Relaxed structures from a DFT study of interstitial Mn in Ga2O3 (R-3c)

They can include metastable forms and reference structures, such as a clean host or a free molecule. Learned potentials proposed many of the starting structures, and made any amorphous part.

A periodic cell (Ga76MnO114, charge +4, atomic moments summing to 2.9 μB), relaxed in r2SCAN:
191
Lattice="7.4783 10.0743 4.4812 12.4638 -1.4392 -4.4812 -4.9855 11.5135 -4.4812" pbc="T T T"
O 8.242 8.496 -7.835
O 5.747 10.25 -7.842
O 8.466 11.496 -7.837
Ga 7.487 10.065 -7.004
Ga 7.466 7.208 -6.438
Ga 4.954 11.439 -6.37
Ga 9.977 11.517 -6.425
O 9.196 4.223 -5.555
O 11.432 5.744 -5.59
O 6.489 5.774 -5.607
O 9.208 7.021 -5.604
O 4.233 7.053 -5.595
O 1.736 8.761 -5.605
O 6.713 8.776 -5.607
O 11.694 8.759 -5.604
O 3.987 10.035 -5.595
O 8.975 10.08 -5.604
O 1.747 11.381 -5.622
O 6.708 11.425 -5.639
O 11.706 11.381 -5.612
O 9.211 13.092 -5.621
O 11.484 14.394 -5.603
O 9.258 15.706 -5.593
O 4.252 13.009 -5.506
O 6.55 14.448 -5.504
Ga 7.377 4.343 -4.792
Ga 12.536 4.393 -4.791
Ga 0.006 8.648 -4.786
Ga 4.982 8.611 -4.76
Ga 9.962 8.655 -4.787
Ga 12.45 12.954 -4.786
Ga 9.992 17.283 -4.761
Ga 2.468 12.933 -4.748
Ga 7.506 12.937 -4.747
Mn 9.971 2.881 -4.48
Ga 12.562 1.414 -4.169
Ga 4.962 5.758 -4.176
Ga 9.945 5.86 -4.169
Ga -2.493 10.099 -4.202
Ga 2.485 10.061 -4.178
Ga 7.476 10.058 -4.181
Ga 12.443 10.066 -4.201
Ga 9.984 14.393 -4.176
Ga 12.474 18.688 -4.177
Ga 4.986 14.391 -3.935
O 8.51 0.015 -3.374
O 10.745 1.538 -3.407
O 8.42 2.882 -3.407
O 13.181 3.046 -3.373
O 10.748 4.223 -3.407
O 6.002 4.29 -3.36
O 3.235 5.619 -3.356
O 8.222 5.576 -3.374
O 13.177 5.612 -3.358
O 5.74 7.309 -3.358
O 10.74 7.343 -3.354
O 3.474 8.632 -3.351
O 8.46 8.612 -3.38
O 13.451 8.65 -3.354
O -1.495 8.674 -3.37
O 0.756 9.948 -3.361
O 5.74 9.931 -3.372
O 10.718 9.936 -3.368
O 3.234 11.631 -3.355
O 8.234 11.631 -3.37
O 13.178 11.641 -3.369
O -1.741 11.655 -3.366
O 0.971 12.957 -3.371
O 10.949 12.951 -3.36
O -1.757 14.273 -3.38
O 8.25 14.252 -3.354
O 10.728 15.964 -3.351
O 8.469 17.274 -3.373
O 13.458 17.263 -3.358
O 10.742 18.586 -3.358
O 0.746 7.328 -3.341
O 5.979 12.931 -3.325
O 3.225 14.259 -3.325
O 13.224 14.254 -3.342
O 15.724 15.918 -3.324
O 5.752 15.982 -3.325
Ga -2.462 7.271 -2.596
Ga 14.877 11.504 -2.595
Ga 4.97 2.876 -2.522
Ga 14.969 2.882 -2.531
Ga 2.492 7.205 -2.535
Ga 7.469 7.205 -2.531
Ga 12.469 7.213 -2.522
Ga -0.01 11.512 -2.544
Ga 4.974 11.475 -2.543
Ga 9.977 11.505 -2.546
Ga 7.515 15.837 -2.542
Ga 12.455 15.827 -2.537
Ga 2.467 15.858 -2.544
Ga 9.968 20.136 -2.532
Ga 9.971 2.881 -2.063
Ga 2.507 4.322 -1.954
Ga 0.003 8.65 -1.952
Ga 14.953 8.624 -1.956
Ga 12.451 12.95 -1.952
Ga 4.986 -0.009 -1.943
Ga 12.545 4.328 -1.887
Ga 7.427 4.383 -1.888
Ga 4.981 8.621 -1.936
Ga 9.964 8.641 -1.943
Ga 2.456 12.943 -1.939
Ga 7.503 12.923 -1.937
Ga -0.007 17.278 -1.934
Ga 4.998 17.306 -1.936
Ga 9.982 17.27 -1.937
O 6.541 2.868 -1.157
O 11.678 5.854 -1.159
O 4.219 12.798 -1.157
O 6.746 14.522 -1.156
O 3.991 15.85 -1.157
O 4.242 1.577 -1.123
O 1.475 2.906 -1.121
O 4.243 4.19 -1.125
O -0.941 4.317 -1.073
O 1.755 5.886 -1.125
O 6.697 5.921 -1.112
O 16.702 5.897 -1.114
O 3.992 7.198 -1.112
O 8.985 7.188 -1.14
O 13.971 7.185 -1.125
O 1.717 8.495 -1.1
O 6.72 8.505 -1.122
O 11.709 8.491 -1.123
O 16.683 8.49 -1.126
O 4.22 10.195 -1.111
O 9.219 10.205 -1.13
O 14.242 10.223 -1.121
O 1.502 11.509 -1.108
O 6.5 11.492 -1.127
O 11.495 11.506 -1.124
O 16.672 11.613 -1.072
O 9.224 12.817 -1.109
O 14.238 12.786 -1.109
O 1.72 14.528 -1.128
O 11.727 14.51 -1.101
O 9 15.825 -1.11
O 1.737 17.152 -1.112
O 6.739 17.15 -1.126
O 4.23 18.85 -1.109
O 6.495 20.152 -1.13
O 9.139 4.206 -1.023
Ga 4.985 14.389 -0.549
Ga 2.515 1.437 -0.305
Ga 4.966 5.77 -0.277
Ga 9.97 5.788 -0.266
Ga 17.476 9.976 -0.312
Ga 2.479 10.069 -0.298
Ga 7.487 10.061 -0.304
Ga 12.45 10.058 -0.306
Ga 9.983 14.384 -0.298
Ga 2.494 18.725 -0.298
Ga 4.973 2.887 0.299
Ga 2.505 7.214 0.306
Ga 7.472 7.207 0.305
Ga 12.476 7.202 0.3
Ga 14.884 11.441 0.312
Ga 4.99 11.479 0.264
Ga 9.992 11.502 0.28
Ga 2.463 15.844 0.264
Ga 7.504 15.848 0.267
O 5.815 13.065 1.023
O 3.422 14.336 1.022
O 5.719 15.775 1.022
O 5.732 4.453 1.11
O 3.461 5.767 1.125
O 8.459 5.775 1.128
O 5.739 7.066 1.132
O 10.736 7.072 1.112
O 3.248 8.781 1.125
O 8.238 8.763 1.122
O 13.239 8.777 1.1
O 5.974 10.081 1.14
O 10.965 10.073 1.114
O 8.26 11.349 1.111
O 13.2 11.387 1.126
O 10.713 13.082 1.128
O 3.282 11.417 1.159
O 8.415 14.402 1.159
Ga 4.994 8.631 1.944
Ga 9.976 8.647 1.936
Ga 7.527 12.887 1.887
Ga 4.986 14.394 2.065
Ga 7.488 10.067 2.529
O 6.498 8.659 3.381
O 9.216 9.96 3.357
O 6.734 11.695 3.373

A periodic cell (Ga32MnO48, charge +3, atomic moments summing to 1.9 μB), relaxed in r2SCAN with forces of up to 0.25 eV/Å left:
81
Lattice="-4.9855 -8.6352 0 -9.971 0 0 -4.9855 -2.8784 -8.9624" pbc="T T T"
Ga -14.964 -8.639 -8.63
Ga -12.46 -4.294 -8.632
Ga -7.499 -4.294 -8.633
Ga -9.981 -8.616 -8.436
O -14.15 -7.054 -7.877
O -6.542 -5.793 -7.878
O -14.237 -4.373 -7.877
O -13.983 -10.052 -7.769
O -9.214 -4.437 -7.772
O -11.727 -2.738 -7.769
O -8.968 -10.047 -7.738
O -11.723 -8.781 -7.736
O -16.669 -8.728 -7.742
O -9.246 -7.029 -7.735
O -11.526 -5.728 -7.745
O -6.727 -2.77 -7.743
Ga -12.459 -7.206 -6.963
Ga -7.514 -7.186 -6.964
Ga -9.981 -2.865 -6.979
Ga -4.98 -2.832 -6.968
Ga -14.967 -5.74 -6.785
Ga -17.456 -10.071 -6.352
Ga -12.481 -10.055 -6.352
Ga -9.97 -5.742 -6.354
O -15.738 -10.227 -5.54
O -10.733 -10.224 -5.534
O -13.235 -8.452 -5.51
O -8.22 -8.478 -5.534
O -10.989 -7.171 -5.533
O -15.803 -7.101 -5.499
O -8.204 -5.891 -5.511
O -13.369 -5.794 -5.499
O -5.75 -4.343 -5.498
O -10.697 -4.179 -5.541
O -13.485 -2.89 -5.511
O -8.485 -2.835 -5.539
Ga -14.97 -8.715 -4.744
Ga -9.981 -8.623 -4.722
Ga -12.39 -4.264 -4.743
Ga -7.561 -4.259 -4.742
Ga -4.993 -5.745 -4.348
Ga -12.401 -7.228 -4.085
Ga -7.564 -7.22 -4.085
Ga -9.978 -2.87 -4.117
Ga -4.991 -2.782 -4.086
O -11.472 -8.66 -3.299
O -6.473 -8.599 -3.327
O -9.266 -7.309 -3.297
O -11.752 -5.595 -3.322
O -8.979 -4.32 -3.305
O -11.735 -3.001 -3.309
O -6.729 -3.033 -3.325
O -9.223 -1.274 -3.308
O -4.218 -1.259 -3.3
O -14.181 -7.184 -3.238
O -6.636 -5.698 -3.24
O -4.131 -4.343 -3.244
Ga -9.997 -5.748 -2.478
Ga -7.477 -1.439 -2.481
Ga -2.497 -1.409 -2.484
Mn -4.993 -5.741 -2.044
Ga -14.955 -8.632 -1.883
Ga -9.979 -8.623 -1.858
Ga -12.467 -4.29 -1.882
Ga -7.499 -4.309 -1.881
O -13.22 -8.727 -1.085
O -8.229 -8.744 -1.061
O -10.75 -7.05 -1.06
O -8.45 -5.764 -1.081
O -10.729 -4.455 -1.105
O -8.23 -2.722 -1.104
O -3.283 -2.741 -1.085
O -10.98 -1.42 -1.106
O -5.974 -1.44 -1.06
O -5.714 -7.095 -0.957
O -13.434 -5.689 -0.952
O -5.804 -4.443 -0.953
Ga -9.981 -2.866 -0.435
Ga -12.458 -7.197 -0.201
Ga -7.506 -7.189 -0.201
Ga -4.986 -2.841 -0.203

A periodic cell (Ga32MnO48, charge +2, atomic moments summing to 4.8 μB), relaxed in r2SCAN with forces of up to 0.33 eV/Å left:
81
Lattice="-4.9855 -8.6352 0 -9.971 0 0 -4.9855 -2.8784 -8.9624" pbc="T T T"
Mn -12.438 -10.085 -8.76
Ga -14.933 -8.638 -8.63
Ga -9.954 -8.626 -8.632
Ga -12.444 -4.313 -8.623
Ga -7.454 -4.321 -8.628
O -9.001 -10.098 -7.854
O -16.69 -8.784 -7.864
O -14.14 -7.073 -7.85
O -9.207 -7.033 -7.865
O -6.445 -5.761 -7.866
O -9.206 -4.4 -7.852
O -11.457 -5.747 -7.816
O -14.178 -4.448 -7.814
O -11.696 -2.742 -7.814
O -14.075 -9.995 -7.609
O -11.563 -8.693 -7.621
O -6.712 -2.898 -7.604
Ga -7.458 -7.194 -7.205
Ga -12.432 -7.16 -6.952
Ga -9.985 -2.883 -6.95
Ga -4.943 -2.898 -6.952
Ga -17.438 -10.091 -6.429
Ga -14.915 -5.753 -6.428
Ga -9.962 -5.734 -6.429
Ga -12.451 -10.074 -6.217
O -8.284 -8.507 -5.694
O -15.884 -7.251 -5.692
O -8.181 -5.825 -5.694
O -13.197 -5.884 -5.569
O -10.71 -4.183 -5.57
O -13.428 -2.876 -5.571
O -15.763 -10.182 -5.493
O -10.704 -10.243 -5.519
O -13.166 -8.476 -5.516
O -10.881 -7.144 -5.5
O -5.703 -4.257 -5.492
O -8.481 -2.862 -5.51
Ga -9.97 -8.659 -4.777
Ga -14.906 -8.633 -4.773
Ga -12.444 -4.312 -4.758
Ga -7.47 -4.289 -4.77
Ga -7.463 -7.195 -4.592
Ga -12.435 -7.178 -4.148
Ga -9.967 -2.872 -4.143
Ga -4.959 -2.888 -4.146
O -11.434 -8.62 -3.328
O -6.607 -8.543 -3.333
O -14.192 -7.332 -3.343
O -9.055 -7.248 -3.334
O -6.71 -5.774 -3.332
O -11.709 -5.615 -3.321
O -8.952 -4.316 -3.34
O -3.966 -4.296 -3.321
O -11.681 -3.022 -3.318
O -6.707 -3.027 -3.326
O -9.216 -1.283 -3.325
O -4.217 -1.286 -3.344
Ga -9.998 -5.705 -2.526
Ga -4.898 -5.732 -2.529
Ga -2.49 -1.496 -2.527
Ga -7.457 -1.432 -2.517
Ga -7.457 -7.184 -2.157
Ga -14.855 -8.666 -1.904
Ga -10.019 -8.68 -1.905
Ga -12.441 -4.312 -1.906
Ga -7.466 -4.224 -1.903
O -8.23 -8.707 -1.176
O -5.76 -7.106 -1.173
O -8.385 -5.763 -1.171
O -13.154 -8.759 -1.101
O -10.675 -7.062 -1.115
O -13.435 -5.759 -1.093
O -10.694 -4.451 -1.093
O -5.734 -4.472 -1.117
O -8.237 -2.707 -1.101
O -3.229 -2.732 -1.093
O -5.966 -1.471 -1.101
O -10.949 -1.406 -1.113
Ga -12.432 -7.193 -0.277
Ga -9.952 -2.864 -0.278
Ga -4.974 -2.882 -0.28

A periodic cell (Ga76MnO114, charge +4, atomic moments summing to 2.9 μB), relaxed in r2SCAN:
191
Lattice="7.4783 10.0743 4.4812 12.4638 -1.4392 -4.4812 -4.9855 11.5135 -4.4812" pbc="T T T"
O 8.231 8.506 -7.841
O 5.74 10.215 -7.843
O 8.458 11.529 -7.823
Ga 7.483 10.069 -7.02
Ga 7.467 7.205 -6.424
Ga 4.983 11.497 -6.435
Ga 9.981 11.511 -6.431
O 6.691 14.476 -5.694
O 9.216 4.453 -5.592
O 6.502 5.757 -5.603
O 11.473 5.783 -5.633
O 4.255 7.066 -5.607
O 9.214 7.08 -5.603
O 1.712 8.741 -5.626
O 6.728 8.774 -5.6
O 11.705 8.777 -5.593
O 4 10.063 -5.606
O 8.988 10.099 -5.589
O 1.738 11.372 -5.597
O 6.712 11.37 -5.611
O 11.707 11.396 -5.6
O 4.27 13.095 -5.586
O 9.228 13.132 -5.587
O 11.451 14.42 -5.585
Ga 7.472 4.316 -4.781
Ga 5.001 8.638 -4.769
Ga 9.968 8.655 -4.783
Ga 2.474 12.936 -4.779
Ga 7.495 12.87 -4.806
Ga 12.486 12.944 -4.779
Ga 10.031 17.325 -4.807
Ga -0.001 8.664 -4.749
Ga 7.474 15.831 -4.505
Ga 12.449 1.394 -4.225
Ga 5.002 5.756 -4.186
Ga 9.943 5.791 -4.229
Ga -2.5 10.088 -4.187
Ga 2.505 10.082 -4.18
Ga 7.483 10.059 -4.179
Ga 12.466 10.084 -4.193
Ga 12.474 18.722 -4.181
Ga 4.888 14.341 -4.139
Ga 10.06 14.337 -4.139
O 10.955 4.263 -3.451
O 8.224 3.005 -3.36
O 13.266 3.035 -3.449
O 5.972 4.316 -3.362
O 3.269 5.617 -3.356
O 13.174 5.653 -3.447
O 5.744 7.329 -3.359
O 3.484 8.642 -3.37
O 8.469 8.63 -3.363
O 13.447 8.644 -3.36
O -1.512 8.656 -3.357
O 10.734 9.93 -3.352
O 0.765 9.95 -3.363
O 5.752 9.953 -3.361
O -1.738 11.647 -3.361
O 13.219 11.645 -3.361
O 3.264 11.657 -3.373
O 8.24 11.682 -3.366
O 0.983 12.95 -3.361
O 6.011 12.981 -3.396
O -1.73 14.25 -3.359
O 13.2 14.268 -3.373
O 8.254 14.432 -3.398
O 5.874 15.858 -3.397
O 10.679 15.987 -3.395
O 15.702 15.968 -3.37
O 8.301 17.203 -3.397
O 13.431 17.275 -3.362
O 10.689 18.565 -3.368
O 8.468 0.011 -3.349
O 10.75 1.331 -3.34
O 8.251 5.618 -3.344
O 0.769 7.344 -3.319
O 10.736 7.294 -3.34
O 10.968 12.919 -3.346
O 3.209 14.265 -3.345
Ga -2.517 7.226 -2.554
Ga 2.536 7.204 -2.552
Ga 9.921 2.849 -2.545
Ga 15.007 2.844 -2.542
Ga 4.998 2.874 -2.54
Ga 7.473 7.193 -2.542
Ga 12.462 7.255 -2.541
Ga -0.001 11.523 -2.539
Ga 4.986 11.507 -2.536
Ga 9.978 11.495 -2.519
Ga 14.946 11.503 -2.538
Ga 2.473 15.834 -2.517
Ga 12.467 15.834 -2.535
Ga 9.983 20.161 -2.517
Mn 12.465 4.317 -2.417
Ga 7.476 15.829 -2.093
Ga 7.473 4.309 -1.952
Ga 9.958 8.647 -1.955
Ga 14.95 8.642 -1.951
Ga 0.015 17.276 -1.955
Ga 4.981 0.01 -1.935
Ga 2.526 4.285 -1.942
Ga 5 8.641 -1.94
Ga 0.012 8.676 -1.943
Ga 2.484 12.941 -1.937
Ga 7.465 12.899 -1.915
Ga 17.405 12.937 -1.945
Ga 12.477 12.95 -1.938
Ga 4.945 17.311 -1.911
Ga 10.025 17.285 -1.915
O -0.775 4.161 -1.151
O 14.029 4.311 -1.211
O 11.684 5.675 -1.213
O 1.768 5.881 -1.151
O 4.228 1.573 -1.122
O 1.506 2.873 -1.109
O 6.51 2.872 -1.119
O 4.244 4.18 -1.111
O 9.254 4.151 -1.108
O 6.746 5.875 -1.109
O 16.708 5.884 -1.131
O 4.02 7.188 -1.12
O 8.985 7.211 -1.131
O 13.923 7.181 -1.105
O 1.744 8.5 -1.11
O 6.729 8.496 -1.12
O 11.697 8.463 -1.103
O 16.67 8.489 -1.11
O 4.227 10.2 -1.121
O 9.208 10.214 -1.125
O 14.188 10.195 -1.118
O 1.507 11.508 -1.122
O 6.485 11.492 -1.127
O 11.474 11.518 -1.116
O 16.457 11.502 -1.11
O 4.237 12.823 -1.142
O 14.206 12.818 -1.122
O 9.209 12.857 -1.146
O 1.746 14.527 -1.116
O 11.704 14.528 -1.142
O 4.036 15.821 -1.144
O 1.747 17.142 -1.124
O 4.214 18.862 -1.125
O 6.492 20.14 -1.142
O 6.742 14.454 -1.028
O 9.036 15.882 -1.028
O 6.655 17.154 -1.027
Ga 0.001 5.753 -0.59
Ga 2.495 1.43 -0.298
Ga 5.006 5.745 -0.301
Ga 9.891 5.783 -0.326
Ga 2.497 10.078 -0.297
Ga 7.473 10.061 -0.291
Ga 12.459 10.098 -0.297
Ga 17.431 10.059 -0.302
Ga 4.96 14.375 -0.268
Ga 10 14.38 -0.269
Ga 2.48 18.723 -0.289
Ga 4.993 2.868 0.29
Ga 2.539 7.202 0.255
Ga 7.462 7.198 0.301
Ga 12.467 7.301 0.345
Ga 4.976 11.503 0.295
Ga 9.972 11.501 0.301
Ga 14.945 11.507 0.291
Ga 2.48 15.839 0.304
Ga 7.482 15.833 0.52
O 5.726 4.446 1.131
O 8.49 5.732 1.114
O 3.441 5.761 1.141
O 10.727 7.013 1.088
O 5.733 7.059 1.118
O 3.233 8.754 1.14
O 8.235 8.753 1.117
O 13.24 8.796 1.136
O 5.968 10.073 1.12
O 10.955 10.054 1.109
O 3.245 11.378 1.12
O 8.235 11.374 1.11
O 13.217 11.38 1.122
O 5.725 13.072 1.124
O 10.73 13.072 1.117
O 3.463 14.395 1.118
O 8.471 14.375 1.162
O 5.724 15.701 1.161
Ga 4.989 8.643 1.939
Ga 9.962 8.639 1.945
Ga 7.466 12.916 1.93
Ga 7.476 10.062 2.535
O 6.486 8.636 3.36
O 9.21 9.948 3.36
O 6.709 11.634 3.361

A periodic cell (Ga32MnO48, charge +4, net moment 3 μB), relaxed in HSE06 with forces of up to 0.22 eV/Å left:
81
Lattice="-4.9855 -8.6352 0 -9.971 0 0 -4.9855 -2.8784 -8.9624" pbc="T T T"
Ga -9.967 -8.661 -8.687
Ga -12.486 -4.309 -8.687
Ga -7.457 -4.303 -8.687
Ga -14.954 -8.635 -8.43
O -9.138 -7.076 -7.957
O -11.53 -5.819 -7.957
O -9.243 -4.374 -7.955
O -13.931 -10.055 -7.793
O -8.977 -10.071 -7.842
O -16.695 -8.813 -7.793
O -11.664 -8.729 -7.787
O -14.239 -7.038 -7.792
O -6.547 -5.739 -7.788
O -14.201 -4.459 -7.841
O -11.699 -2.801 -7.788
O -6.731 -2.739 -7.84
Ga -12.512 -7.195 -7.051
Ga -7.455 -7.241 -7.052
Ga -9.944 -2.836 -7.051
Ga -4.984 -2.879 -7.049
Ga -9.97 -5.757 -6.91
Ga -17.457 -10.081 -6.412
Ga -12.453 -10.081 -6.411
Ga -14.956 -5.747 -6.412
O -15.706 -10.246 -5.596
O -10.738 -10.236 -5.6
O -13.189 -8.486 -5.596
O -8.231 -8.463 -5.577
O -15.973 -7.182 -5.596
O -10.749 -7.084 -5.553
O -13.18 -5.915 -5.578
O -8.432 -5.771 -5.554
O -10.73 -4.423 -5.554
O -5.71 -4.187 -5.599
O -13.463 -2.854 -5.599
O -8.5 -2.899 -5.576
Ga -9.956 -8.733 -4.805
Ga -14.956 -8.637 -4.778
Ga -12.554 -4.284 -4.804
Ga -7.402 -4.258 -4.804
Mn -9.97 -5.758 -4.481
Ga -12.539 -7.258 -4.158
Ga -7.387 -7.232 -4.158
Ga -4.984 -2.88 -4.183
Ga -9.984 -2.783 -4.157
O -6.478 -8.662 -3.363
O -11.441 -8.617 -3.385
O -14.23 -7.329 -3.363
O -9.211 -7.094 -3.408
O -11.508 -5.745 -3.408
O -6.76 -5.601 -3.384
O -9.191 -4.432 -3.408
O -3.967 -4.335 -3.365
O -11.71 -3.054 -3.385
O -6.751 -3.03 -3.366
O -9.203 -1.28 -3.362
O -4.234 -1.27 -3.365
Ga -7.487 -1.435 -2.55
Ga -4.985 -5.769 -2.55
Ga -2.483 -1.435 -2.55
Ga -9.971 -5.76 -2.051
Ga -9.997 -8.68 -1.91
Ga -14.956 -8.637 -1.913
Ga -12.486 -4.275 -1.91
Ga -7.429 -4.322 -1.911
O -8.242 -8.715 -1.173
O -13.394 -5.778 -1.173
O -5.701 -4.478 -1.169
O -8.277 -2.788 -1.174
O -3.245 -2.704 -1.169
O -6.009 -1.462 -1.168
O -13.209 -8.777 -1.121
O -5.739 -7.058 -1.12
O -10.963 -1.445 -1.12
O -10.698 -7.142 -1.006
O -8.411 -5.698 -1.004
O -10.802 -4.44 -1.004
Ga -4.986 -2.881 -0.532
Ga -12.483 -7.214 -0.275
Ga -7.454 -7.207 -0.275
Ga -9.974 -2.855 -0.275

A periodic cell (Ga32MnO48, charge +3, net moment 2 μB), relaxed in HSE06 with forces of up to 0.26 eV/Å left:
81
Lattice="-4.9855 -8.6352 0 -9.971 0 0 -4.9855 -2.8784 -8.9624" pbc="T T T"
Ga -9.971 -8.657 -8.684
Ga -12.481 -4.308 -8.684
Ga -7.46 -4.309 -8.683
Ga -14.956 -8.637 -8.472
O -9.155 -7.074 -7.933
O -11.52 -5.807 -7.934
O -9.237 -4.392 -7.932
O -13.943 -10.062 -7.805
O -8.982 -10.073 -7.844
O -16.696 -8.8 -7.805
O -11.677 -8.737 -7.801
O -14.229 -7.046 -7.805
O -6.534 -5.746 -7.801
O -14.2 -4.455 -7.843
O -11.699 -2.787 -7.801
O -6.729 -2.743 -7.842
Ga -12.502 -7.195 -7.035
Ga -7.462 -7.23 -7.035
Ga -4.984 -2.879 -7.04
Ga -9.95 -2.85 -7.034
Ga -9.972 -5.76 -6.843
Ga -17.455 -10.082 -6.416
Ga -12.454 -10.079 -6.415
Ga -14.958 -5.748 -6.416
O -15.707 -10.235 -5.596
O -10.733 -10.228 -5.6
O -13.198 -8.492 -5.597
O -8.228 -8.481 -5.592
O -15.963 -7.186 -5.595
O -10.812 -7.122 -5.555
O -13.197 -5.909 -5.594
O -8.366 -5.808 -5.554
O -10.731 -4.348 -5.556
O -5.72 -4.188 -5.599
O -13.458 -2.863 -5.599
O -8.485 -2.888 -5.591
Ga -9.954 -8.711 -4.795
Ga -14.956 -8.637 -4.777
Ga -12.535 -4.297 -4.796
Ga -7.422 -4.267 -4.795
Mn -9.97 -5.758 -4.481
Ga -12.518 -7.248 -4.167
Ga -7.404 -7.219 -4.166
Ga -4.984 -2.879 -4.184
Ga -9.986 -2.804 -4.165
O -6.482 -8.653 -3.362
O -11.455 -8.628 -3.37
O -14.22 -7.328 -3.363
O -9.209 -7.168 -3.406
O -11.573 -5.708 -3.407
O -6.743 -5.607 -3.368
O -9.127 -4.393 -3.407
O -3.976 -4.33 -3.366
O -11.712 -3.035 -3.369
O -6.742 -3.024 -3.365
O -9.207 -1.287 -3.361
O -4.233 -1.281 -3.365
Ga -4.982 -5.768 -2.546
Ga -7.487 -1.437 -2.546
Ga -2.485 -1.434 -2.546
Ga -9.97 -5.758 -2.119
Ga -9.991 -8.668 -1.926
Ga -14.956 -8.637 -1.922
Ga -12.479 -4.286 -1.927
Ga -7.441 -4.322 -1.926
O -8.241 -8.73 -1.159
O -13.407 -5.771 -1.161
O -5.712 -4.471 -1.157
O -8.264 -2.779 -1.161
O -3.245 -2.717 -1.157
O -5.998 -1.455 -1.156
O -13.212 -8.774 -1.119
O -5.741 -7.062 -1.119
O -10.959 -1.444 -1.118
O -10.704 -7.126 -1.029
O -8.421 -5.711 -1.027
O -10.786 -4.442 -1.029
Ga -4.985 -2.88 -0.49
Ga -12.481 -7.208 -0.278
Ga -7.46 -7.209 -0.277
Ga -9.97 -2.86 -0.278

A periodic cell (Ga32MnO48, charge +1, net moment 4 μB), relaxed in HSE06:
81
Lattice="-4.9855 -8.6352 0 -9.971 0 0 -4.9855 -2.8784 -8.9624" pbc="T T T"
Ga -9.977 -8.651 -8.678
Ga -12.471 -4.305 -8.678
Ga -7.461 -4.317 -8.678
Ga -14.955 -8.633 -8.506
O -9.18 -7.068 -7.905
O -11.501 -5.787 -7.906
O -9.227 -4.413 -7.903
O -13.966 -10.079 -7.82
O -8.993 -10.072 -7.845
O -16.7 -8.768 -7.819
O -11.701 -8.764 -7.836
O -14.198 -7.055 -7.817
O -6.496 -5.754 -7.839
O -14.192 -4.445 -7.844
O -11.71 -2.75 -7.838
O -6.723 -2.753 -7.844
Ga -12.467 -7.209 -7.003
Ga -7.463 -7.195 -7.005
Ga -9.978 -2.866 -7.005
Ga -4.984 -2.88 -7.031
Ga -9.969 -5.754 -6.75
Ga -17.454 -10.075 -6.42
Ga -12.46 -10.08 -6.42
Ga -14.952 -5.754 -6.419
O -15.713 -10.189 -5.601
O -10.734 -10.23 -5.607
O -13.235 -8.519 -5.6
O -8.231 -8.506 -5.613
O -10.968 -7.27 -5.598
O -15.919 -7.206 -5.599
O -13.217 -5.894 -5.612
O -8.16 -5.868 -5.606
O -5.717 -4.187 -5.608
O -10.783 -4.14 -5.603
O -13.459 -2.861 -5.606
O -8.463 -2.878 -5.613
Ga -9.956 -8.703 -4.786
Ga -14.955 -8.637 -4.773
Ga -12.528 -4.298 -4.785
Ga -7.427 -4.273 -4.788
Mn -9.97 -5.758 -4.466
Ga -12.515 -7.242 -4.175
Ga -7.412 -7.221 -4.177
Ga -4.985 -2.879 -4.189
Ga -9.983 -2.811 -4.176
O -6.48 -8.658 -3.356
O -11.477 -8.637 -3.351
O -9.152 -7.388 -3.362
O -14.225 -7.329 -3.355
O -11.793 -5.647 -3.359
O -6.726 -5.623 -3.353
O -4.024 -4.31 -3.363
O -8.965 -4.236 -3.367
O -11.708 -3.012 -3.351
O -6.704 -2.995 -3.362
O -9.205 -1.284 -3.355
O -4.227 -1.33 -3.361
Ga -4.99 -5.762 -2.543
Ga -7.479 -1.436 -2.542
Ga -2.486 -1.443 -2.542
Ga -9.972 -5.762 -2.202
Ga -9.961 -8.652 -1.957
Ga -12.479 -4.322 -1.957
Ga -7.473 -4.305 -1.96
Ga -14.956 -8.636 -1.931
O -13.217 -8.764 -1.118
O -8.23 -8.767 -1.123
O -10.713 -7.106 -1.055
O -5.749 -7.072 -1.118
O -13.446 -5.763 -1.122
O -8.437 -5.728 -1.053
O -5.743 -4.461 -1.144
O -10.763 -4.448 -1.054
O -8.239 -2.752 -1.124
O -3.24 -2.749 -1.143
O -10.947 -1.445 -1.117
O -5.974 -1.437 -1.141
Ga -4.985 -2.883 -0.453
Ga -12.48 -7.199 -0.284
Ga -7.469 -7.211 -0.284
Ga -9.963 -2.865 -0.284
